First-principles data

rVV10 run on SrGa2S4 (Fddd) finished: V/N = 24.0 Å³/atom
PBE+D3 run on cubic triiron silicide (Fm-3m, No. 225) finished: V/N = 10.7 Å³/atom [observed: volume = 11.34 Å³/atom (diffraction)]